Simulation summary

Q: What does DFT (PBEsol) give for the (100) surface of ZrMoO4 (Cmmm) (13.4 Å film)?
A: The surface energy σ is 1.1 J/m².

Task: estimate the DFT (PBEsol) result for YTiIr2Al (I-4m2).
Answer: C33 242.6 GPa, C44 19.93 GPa, isotropic Poisson ratio (VRH) 0.416, isotropic aggregate VP 4.370 km/s, polycrystalline transverse sound velocity 1.660 km/s and ΘD (elastic) 213.6 K

Task: estimate the Hartree-Fock result for magnesium sesquicarbide (Pnnm, #58).
Answer: V/N 13 Å3/atom

When Sr2GeSe4 (Ama2) is measured, the volume is 28.70 Å³/atom (diffraction).
Q: What does PET-OMAD-S (machine-learned potential) give for Sr₂GeSe₄ (Ama2, #40)?
A: The V/N is 28 Å3/atom.

Q: What does HISS+SOC give for a nanosheet of Sb₂SSeI₂ (Pm, #6) (1 layer)?
A: The calculated E_gap is 1.8 eV.

Task: estimate the r2SCAN+rVV10 result for a Bi atom occupying a Te lattice site in SnMoSe₃Te (P3m1, #156) (1 in 4).
Answer: N(E) within ~0.4 eV of EF 0.269 states/eV per atom

Task: estimate the DFT (r2SCAN) result for a neutral native Zn interstitial in SrZn₃Ga (I4mm, #107) (25-atom cell) (remark: doubtful: the result may have an error that comes from the set-up or the analysis).
Answer: greatest distance moved by any host atom 2.154 Å

Task: estimate the DFT (r2SCAN) result for CoPt₂(10-10) (P-62m, #189) (18.9 Å film).
Answer: calculated E_gap 0.0 eV

Q: What does rev-vdW-DF2 give for ZrTi₂Te₆ (P-31m, #162)?
A: The N(E) within ~0.4 eV of EF is 0.514 states/eV per atom, the G_VRH is 21.66 GPa, the isotropic Young's modulus in the Voigt–Reuss–Hill (VRH) scheme is 53.52 GPa, the C11 is 75.99 GPa, the C12 is 20.88 GPa and the C13 is 17.04 GPa.

Q: What does DFT (PBEsol) give for EuFCl(100) (P4/nmm, #129) (4.0 Å film)?
A: The surface energy σ is 0.3 J/m².

Task: estimate the DFT (PBEsol) result for a neutral V-on-W antisite (8-fold site) in V4W3 (I4/mmm) (35-atom cell).
Answer: N(E) within ~0.4 eV of EF 1.042 states/eV per atom

Task: estimate the DFT-LDA result for Nb substituting for Al in tau-MnAl (P4/mmm) (25% Nb).
Answer: N(E) within ~0.4 eV of EF 0.922 states/eV per atom, spin polarization near EF -55.80 %, total magnetization of the cell 5.648 Bohr magnetons and max. atomic spin moment ms 1.453 Bohr magnetons

Task: estimate the DFT-LDA result for Ir₄Al(101) (I4/m, #87) (9.7 Å film).
Answer: N(E) within ~0.2 eV of EF 0.922 states/eV per atom

Q: What does vdW-DF2 give for Ag3ZnAl6 (P-3m1)?
A: The N(E) within ~0.2 eV of EF is 0.309 states/eV per atom.

Task: estimate the DFT (r2SCAN) result for CaIrAl₅Ga (P4mm, #99).
Answer: N(E) within ~0.4 eV of EF 0.328 states/eV per atom

Q: What does optB88-vdW give for a neutral Sn antisite on the Pd site (site 5 of 5) in TiPd₁₂Sn₃ (P4/mmm, #123) (32-atom cell, from the pure elements) (remark: doubtful: it includes the strain energy of another functional's geometry)?
A: The formation energy is 1.8 eV.